At the GGA-PBEsol level, LiRhGa2 (Fm-3m) shows an elastic constant C44 of 86.37 GPa and a Poisson's ratio (Hill average) of 0.346.
According to PET-OMat-S+D3(BJ) (machine-learned potential), BeZnSeTe (P3m1) has an elastic constant C44 of 24.69 GPa, a Poisson's ratio (Hill average) of 0.281, a longitudinal speed of sound in a polycrystal of 4.458 km/s, a transverse speed of sound in a polycrystal of 2.460 km/s and an elastic Debye temperature of 290.5 K.
Experimentally, Pt (Fm-3m) at ambient pressure has a Poisson's ratio of 0.39 (298 K, annealed), a longitudinal speed of sound of 3.96 km/s (298 K), a transverse speed of sound of 1.67 km/s (298 K) and a Debye temperature of 225 K. Experimentally, Pt (fcc, Fm-3m) at ambient pressure has a C44 of 76.5 GPa. At the GGA-PBEsol level, fcc Pt (at 5 GPa) shows an elastic constant C44 of 89.50 GPa, a Poisson's ratio (Hill average) of 0.391, a longitudinal speed of sound in a polycrystal of 4.355 km/s, a transverse speed of sound in a polycrystal of 1.842 km/s and an elastic Debye temperature of 252.7 K.
At the PET-OMAD-S (machine-learned potential) level, TaAs2 (I4/mmm) shows an elastic constant C44 of 72.88 GPa, a Poisson's ratio (Hill average) of 0.256, a longitudinal speed of sound in a polycrystal of 4.796 km/s, a transverse speed of sound in a polycrystal of 2.747 km/s and an elastic Debye temperature of 357.5 K.
At the SevenNet-l3i5 (machine-learned potential) level, ScCdGe (P63mc) shows an elastic constant C44 of 28.57 GPa, a Poisson's ratio (Hill average) of 0.375, a longitudinal speed of sound in a polycrystal of 3.916 km/s, a transverse speed of sound in a polycrystal of 1.749 km/s and an elastic Debye temperature of 214.8 K.
At the PET-OMAD-S (machine-learned potential) level, ordered Mg0.5Zn0.5Te (R3m) shows an elastic constant C44 of 13.00 GPa, a Poisson's ratio (Hill average) of 0.330, a longitudinal speed of sound in a polycrystal of 3.616 km/s, a transverse speed of sound in a polycrystal of 1.822 km/s and an elastic Debye temperature of 194.4 K.
At the GGA-PBEsol level, RbN2 (I4/mmm) (on the lattice of RbO2) shows an elastic constant C44 of 4.44 GPa, a Drude plasma energy (mean over directions) of 3.780 eV, a Drude plasma energy (in the basal plane) of 3.305 eV, a Drude plasma energy (along c) of 4.586 eV, a resistivity times mean free path, ρλ (mean over directions) of 15.42 10⁻¹⁶ Ω m² and a resistivity times mean free path, ρλ (in the basal plane) of 20.18 10⁻¹⁶ Ω m².
At the PET-OMAD-S+D3(BJ) (machine-learned potential) level, BAl2As2Sb (I-4m2) shows an elastic constant C44 of 50.67 GPa, a Poisson's ratio (Hill average) of 0.293, a Vickers hardness (empirical estimate) of 5.591 GPa, a longitudinal speed of sound in a polycrystal of 5.312 km/s, a transverse speed of sound in a polycrystal of 2.874 km/s and an elastic Debye temperature of 347.4 K.
At the GGA-PBEsol level, half-Heusler MgNiSb shows an elastic constant C44 of 46.98 GPa, a Poisson's ratio (Hill average) of 0.279, a longitudinal speed of sound in a polycrystal of 5.019 km/s, a transverse speed of sound in a polycrystal of 2.779 km/s and an elastic Debye temperature of 351.0 K.
According to GGA-PBEsol, Ga2AlPN2 (I-4m2) has an elastic constant C44 of 97.15 GPa, a Poisson's ratio (Hill average) of 0.270, a Vickers hardness (empirical estimate) of 11.70 GPa, a longitudinal speed of sound in a polycrystal of 7.296 km/s, a transverse speed of sound in a polycrystal of 4.094 km/s and an elastic Debye temperature of 569.8 K.
According to GGA-PBEsol, ScAuGe (F-43m) has an elastic constant C44 of 60.93 GPa, a Poisson's ratio (Hill average) of 0.319, a longitudinal speed of sound in a polycrystal of 4.386 km/s, a transverse speed of sound in a polycrystal of 2.259 km/s and an elastic Debye temperature of 278.3 K.
In experiments on ZnGeP2 (I-42d), the Debye temperature is 428 K (low-temperature limit, T to 0 K). At the PET-OMAD-S (machine-learned potential) level, chalcopyrite-type ZnGeP2 shows an elastic constant C44 of 60.22 GPa, a Poisson's ratio (Hill average) of 0.255, a longitudinal speed of sound in a polycrystal of 5.824 km/s, a transverse speed of sound in a polycrystal of 3.340 km/s and an elastic Debye temperature of 409.0 K.
According to PET-MAD-S 1.6 (machine-learned potential), VNbCO (P3m1) has an elastic constant C44 of 50.32 GPa, a Poisson's ratio (Hill average) of 0.349, a longitudinal speed of sound in a polycrystal of 7.189 km/s, a transverse speed of sound in a polycrystal of 3.458 km/s and an elastic Debye temperature of 535.7 K.
As measured, InN (P63mc) has a Vickers hardness of 11.2 GPa and a Debye temperature of 660 K (calorimetric, fit over narrow temperature range, heat capacity Debye fit). As measured, InN (P63mc) has a C44 of 55 GPa (film, grazing-incidence inelastic x-ray scattering). According to PET-OMAD-S (machine-learned potential), w-InN has an elastic constant C44 of 42.76 GPa, a Poisson's ratio (Hill average) of 0.333, a Vickers hardness (empirical estimate) of 7.323 GPa, a longitudinal speed of sound in a polycrystal of 5.305 km/s, a transverse speed of sound in a polycrystal of 2.654 km/s and an elastic Debye temperature of 355.2 K.
According to GGA-PBEsol, TiCu2In (Fm-3m) (on the lattice of TiCu2Al) has an elastic constant C44 of 128.9 GPa, a Poisson's ratio (Hill average) of 0.346, a longitudinal speed of sound in a polycrystal of 5.850 km/s, a transverse speed of sound in a polycrystal of 2.838 km/s and an elastic Debye temperature of 401.4 K.
According to GGA-PBEsol, ScBi (Fm-3m) (on the lattice of ScSb) has an elastic constant C44 of 20.66 GPa, a Poisson's ratio (Hill average) of 0.304, a longitudinal speed of sound in a polycrystal of 3.989 km/s, a transverse speed of sound in a polycrystal of 2.116 km/s and an elastic Debye temperature of 242.4 K.
At the PET-OMAD-S (machine-learned potential) level, ordered Hf0.5Ti0.5N (P-6m2) shows an elastic constant C44 of 120.5 GPa, a Poisson's ratio (Hill average) of 0.245, a longitudinal speed of sound in a polycrystal of 6.577 km/s, a transverse speed of sound in a polycrystal of 3.821 km/s and an elastic Debye temperature of 579.3 K.
At the MACE-MPA-0 (machine-learned potential) level, Ta2RuAl5 (P4/mmm) shows an elastic constant C44 of 73.39 GPa, a Poisson's ratio (Hill average) of 0.346, a longitudinal speed of sound in a polycrystal of 5.614 km/s, a transverse speed of sound in a polycrystal of 2.722 km/s and an elastic Debye temperature of 364.8 K.
When ZnCu (Pm-3m) is measured, the C44 is 82.4 GPa (298 K, adiabatic) and the Poisson's ratio is 0.356 (298 K, adiabatic, Hill average of single-crystal elastic constants, ultrasonic). At the r²SCAN level, beta-brass (ZnCu) (Pm-3m) shows an elastic constant C44 of 98.92 GPa, a Drude plasma energy (mean over directions) of 9.892 eV, a resistivity times mean free path, ρλ (mean over directions) of 7.101 10⁻¹⁶ Ω m² and a Poisson's ratio (Hill average) of 0.361.
At the PET-OMat-S (machine-learned potential) level, Li2CAs2 (I4/mmm) (remark: doubtful: the cell is unstable against strain in DFT) shows an elastic constant C44 of 3.59 GPa, a Poisson's ratio (Hill average) of 0.386, a longitudinal speed of sound in a polycrystal of 3.408 km/s, a transverse speed of sound in a polycrystal of 1.467 km/s and an elastic Debye temperature of 164.0 K.
According to GGA-PBEsol, Heusler ZrCu2Al (Fm-3m) has an elastic constant C44 of 68.38 GPa, a Poisson's ratio (Hill average) of 0.336, a longitudinal speed of sound in a polycrystal of 5.505 km/s, a transverse speed of sound in a polycrystal of 2.733 km/s and an elastic Debye temperature of 372.6 K.
At the PET-OMAD-S (machine-learned potential) level, ordered ZnS0.5Te0.5 (R3m) shows an elastic constant C44 of 20.19 GPa, a Poisson's ratio (Hill average) of 0.310, a longitudinal speed of sound in a polycrystal of 4.229 km/s, a transverse speed of sound in a polycrystal of 2.220 km/s and an elastic Debye temperature of 258.1 K.
At the SevenNet-l3i5 (machine-learned potential) level, beta-NaN3 shows an elastic constant C44 of 3.93 GPa, a Poisson's ratio (Hill average) of 0.360, a longitudinal speed of sound in a polycrystal of 4.549 km/s, a transverse speed of sound in a polycrystal of 2.127 km/s and an elastic Debye temperature of 287.9 K.
According to PET-OMAD-S (machine-learned potential), CaGaSiH (P3m1) has an elastic constant C44 of 38.20 GPa, a Poisson's ratio (Hill average) of 0.218, a longitudinal speed of sound in a polycrystal of 5.537 km/s, a transverse speed of sound in a polycrystal of 3.323 km/s and an elastic Debye temperature of 430.3 K.
At the GGA-PBEsol level, fluorite-type PtIn2 shows an elastic constant C44 of 32.83 GPa, a Poisson's ratio (Hill average) of 0.369, a longitudinal speed of sound in a polycrystal of 3.699 km/s, a transverse speed of sound in a polycrystal of 1.686 km/s and an elastic Debye temperature of 203.2 K.
According to MACE-MPA-0 (machine-learned potential), VTaNbC3 (I4mm) has an elastic constant C44 of 153.6 GPa, a Poisson's ratio (Hill average) of 0.249, a longitudinal speed of sound in a polycrystal of 7.826 km/s, a transverse speed of sound in a polycrystal of 4.522 km/s and an elastic Debye temperature of 678.4 K.
At the SevenNet-0 (machine-learned potential) level, HfVB2 (P4/mmm) shows an elastic constant C44 of 51.00 GPa, a Poisson's ratio (Hill average) of 0.299, a longitudinal speed of sound in a polycrystal of 6.290 km/s, a transverse speed of sound in a polycrystal of 3.367 km/s and an elastic Debye temperature of 485.1 K.
At the GGA-PBE level, RhCuAl2 (Fm-3m) shows an elastic constant C44 of 93.98 GPa and a Poisson's ratio (Hill average) of 0.357.
At the EAM (force field) level, WMo2 (I4/mmm) shows an elastic constant C44 of 125.9 GPa, a Poisson's ratio (Hill average) of 0.307, a longitudinal speed of sound in a polycrystal of 6.019 km/s, a transverse speed of sound in a polycrystal of 3.177 km/s and an elastic Debye temperature of 421.4 K.
According to PET-OMAD-S (machine-learned potential), BeZnS2 (P-4m2) has an elastic constant C44 of 60.14 GPa, a Poisson's ratio (Hill average) of 0.270, a longitudinal speed of sound in a polycrystal of 6.465 km/s, a transverse speed of sound in a polycrystal of 3.631 km/s and an elastic Debye temperature of 471.8 K.
According to AM05, rock-salt ScSb (Fm-3m) has an elastic constant C44 of 22.49 GPa, a Poisson's ratio (Hill average) of 0.280, a longitudinal speed of sound in a polycrystal of 4.621 km/s, a transverse speed of sound in a polycrystal of 2.555 km/s and an elastic Debye temperature of 292.1 K.
As measured, CsF (Fm-3m) at ambient pressure has a Debye temperature of 245 K. As measured, CsF (NaCl structure, Fm-3m) at ambient pressure has a C44 of 7.03 GPa and a Poisson's ratio of 0.323 (polycrystal, 298 K, Voigt-Reuss-Hill average of single-crystal constants, from single-crystal elastic constants). According to GGA-PBE, rock-salt CsF (Fm-3m) (at 1 GPa) has an elastic constant C44 of 7.54 GPa, a Poisson's ratio (Hill average) of 0.324, a longitudinal speed of sound in a polycrystal of 2.936 km/s, a transverse speed of sound in a polycrystal of 1.500 km/s and an elastic Debye temperature of 166.1 K.